Calculated properties

Crystal & Symmetry & Theory & Cell volume per atom [Å3/atom] & observed \\
\hline
tausonite (strontium titanium trioxide) & - & PBE & 12.2 & volume = 11.91 Å³/atom (diffraction) \\
Sn$_{3}$FeNaO$_{8}$ & Cm & PBE+U & 13.8 & - \\